Calculated properties

[r²SCAN] Br2Li5N in Immm: volume = 17 Å³ per atom
[r2SCAN+rVV10] Cs6Fe4O9 in R-3: volume = 20 Å³ per atom
[r2SCAN+rVV10] AsGaO3 in P-1: volume = 15 Å³ per atom
[r²SCAN] PdSbZr in Pnma: volume = 20 Å³ per atom; vs lab value: volume = 19.17 Å³/atom (diffraction)